Calculated properties

Formula & Symmetry & System & Method & Remark & Result & measured \\
\hline
AlCu$_4$Au$_5$ & P4/mmm & Au-site Cd (Cd$_\text{Au}$) (next to 2 Au and 8 Cu), 1 in 20 & WC & - & electronic density of states near the Fermi level (within about 0.4 eV) 0.271 states/eV per atom & - \\
In$_6$NP$_3$As$_2$ & Cm & neutral P vacancy (V$_\text{P}$) (site 2 of 3), 36-atom cell & vdW-DF2 & - & calculated energy gap between occupied and unoccupied states 0.000 eV & - \\
ordered In$_{0.2}$Ga$_{0.8}$P$_{0.4}$As$_{0.6}$ & I-4m2 & (100) surface plane, 8.0 Å film & GGA-PBEsol & - & γ$_{surf}$ 0.71 J/m2 & - \\
InAl3P2Sb2 & R3m & (11-20) surface, 6.3 Å film & r2SCAN meta-GGA & - & γ$_{surf}$ 0.70 J/m2 & - \\
B$_6$P$_5$As & Cm & neutral P vacancy (V$_\text{P}$) (site 1 of 5), 24-atom cell & HSE06 hybrid DFT & - & total spin moment m$_s$ of the cell 1 Bohr magnetons; highest spin magnetic moment among all atomic sites 0.328 Bohr magnetons & - \\
Zr2PtPdCu2In2 & P-4m2 & neutral Zr-on-Pt antisite, 32-atom cell & r2SCAN meta-GGA & - & electronic density of states near the Fermi level (within about 0.4 eV) 0.519 states/eV per atom & - \\
Ta$_4$Zr$_3$C$_7$ & P1 & neutral Ta vacancy (V$_\text{Ta}$) (site 3 of 4), 42-atom cell & DFT-LDA & - & electronic density of states near the Fermi level (within about 0.4 eV) 0.263 states/eV per atom & - \\
ordered ZrS$_{1.5}$Se$_{0.5}$ & C2/m & nanosheet, 2 layers & r2SCAN+rVV10 & - & calculated VBM–CBM gap 1.08 eV & - \\
ZnZrSc$_2$ & - & thin (110)-oriented layer, about 9 Å thick (on the ordered crystal's own axes) & HSE06 hybrid DFT & - & work function Φ 3.40 eV & - \\
Y3CuAl3Si2 & P-62m & (10-10) surface, 11.9 Å film & r2SCAN+SOC & - & work function Φ 2.94 eV & - \\
Mn$_2$Sb$_2$O$_7$ & Fd-3m & O-site N (N$_\text{O}$) (4-fold site), 1 in 28 & r2SCAN meta-GGA & not the ground state & cell length a 10.14 Å; ⟨d⟩ from the doped site to its 4 NNs 2.139 Å; relative change in mean atomic volume -0.250 % & - \\
Ag$_4$Sr$_4$TeS$_3$Br$_4$ & I4mm & - & GGA-PBEsol & - & effective mass of electrons 0.22 mₑ & - \\
In4Ga4As3Sb5 & Pmm2 & Se substituting for Sb (site 2 of 5), 1 in 10 & GGA-PBEsol & doubtful & energy of substitution -0.36 eV & - \\
MgAs$_2$ & Cmce & - & r2SCAN meta-GGA & - & volume 21.6 Å³/atom & - \\
In$_4$Eu & C2/m & - & HSE06 hybrid DFT & - & calculated VBM–CBM gap 0.00 eV & - \\
NbMoSe3Te & Pmn21 & - & r2SCAN+D3(BJ) & - & volume 22.5 Å³/atom & - \\
Ba2Sr3Pd & Immm & (100) surface, 8.8 Å film & r2SCAN+SOC & - & calculated VBM–CBM gap 0.00 eV & - \\
Sr2MgZn & Fm-3m & (110) surface, 11.2 Å film & GGA-PBEsol & - & work function Φ 2.82 eV & - \\
Yb2CN2O2 & P-3m1 & Se substituting for N, 1 in 8 & rVV10 & doubtful: it includes the strain energy of another functional's geometry & energy of substitution 5.55 eV & - \\
Lu$_2$Y$_2$La$_2$O$_9$ & P-3m1 & Y-site Hf (Hf$_\text{Y}$), 1 in 6 & PET-OMat-S (machine-learned potential) & - & energy of substitution 0.23 eV & - \\
SrNb5O8 & P4/m & - & optB86b-vdW & - & electronic density of states near the Fermi level (within about 0.4 eV) 0.205 states/eV per atom & - \\
Ga$_2$InB$_2$As$_5$ & R3m & - & r2SCAN meta-GGA & - & cell length a 3.824 Å; c 47.75 Å & - \\
Pt$_5$PdYb$_2$ & I4/mmm & - & GGA-PBEsol & - & E$_f$ -0.73 eV per atom & - \\
Zr$_3$Hf$_2$Sb$_3$ & P6$_3$/mcm & neutral Zr antisite on the Hf site (Zr$_\text{Hf}$), 32-atom cell & r2SCAN meta-GGA & - & electronic density of states near the Fermi level (within about 0.4 eV) 0.789 states/eV per atom & - \\
Ge & I4/mmm & - & PET-MAD-S 1.6 (machine-learned potential) & doubtful: it relaxed to a cell whose proportions differ from the given one's by over 8% & volume 19.0 Å³/atom & Ge (Fd-3m): volume = 22.63 Å³/atom (298 K, diffraction) \\
AlTi$_2$C & R3m & (11-20) surface plane, 9.1 Å film & HSE06 hybrid DFT & - & calculated VBM–CBM gap 0.00 eV & bulk AlTi2C (MAX phase, P63/mmc): band gap = 0 eV (a metal, no gap) \\
zinc-blende CdTe & F-43m & Cd-site Nb (Nb$_\text{Cd}$), 12.5% Nb & r2SCAN meta-GGA & - & cell length a 6.561 Å; ⟨d⟩ from the doped site to its 4 NNs 2.782 Å; relative change in mean atomic volume 0.157 % & - \\
Th$_2$S$_2$SeH$_2$ & - & Se-site Bi (Bi$_\text{Se}$) in a sheet, 1 in 4 & LDA (VWN) & - & calculated maximum gap around the Fermi energy 2.073 eV & - \\
AlAuNiHf & P-3m1 & Hf-site Zr (Zr$_\text{Hf}$), 1 in 8 & r2SCAN meta-GGA & - & cell length a 4.243 Å; c 8.346 Å; mean distance between the dopant and the closest atom 2.535 Å; relative change in mean atomic volume 0.196 % & - \\
Pb3Cd5S6Te2 & Cm & P substituting for S (site 2 of 6), 1 in 12 & r2SCAN meta-GGA & - & calculated maximum gap around the Fermi energy 1.133 eV; calculated energy gap between occupied and unoccupied states 0.000 eV & - \\
BiSbS$_3$ & C2/m & - & rev-vdW-DF2 & - & average distance d$_{avg}$ from Bi to the 5 nearest atoms 2.805 Å & - \\
Heusler SnNi$_2$Nb & - & - & r2SCAN meta-GGA & - & electronic density of states near the Fermi level (within about 0.4 eV) 0.613 states/eV per atom & - \\